DFT results

## Mg₂Na₃SbS₆ [C2/m, monoclinic]
DFT-r2SCAN results
modulus of elasticity in shear: 34 GPa
modulus of elasticity: 83 GPa

## vanadium(V) oxide [Pnma, orthorhombic]
r2SCAN+rVV10 results
volume per atom: 12.4 Å³ per atom
experiment: V2O5 (Pmmn): volume = 12.80 Å³/atom (292 K, diffraction)

## alpha-Fe2O3 [R-3c]
DFT-r2SCAN results
modulus of elasticity in shear: 87 GPa
modulus of elasticity: 230 GPa
experiment: shear modulus = 91 GPa (hematite, 298 K, isotropic average), Young's modulus = 275 GPa (hematite)

## Mo₃GaSc₁₇O₃₆ [P1, triclinic]
r2SCANh results
formation energy from the elements: -3.43 eV per atom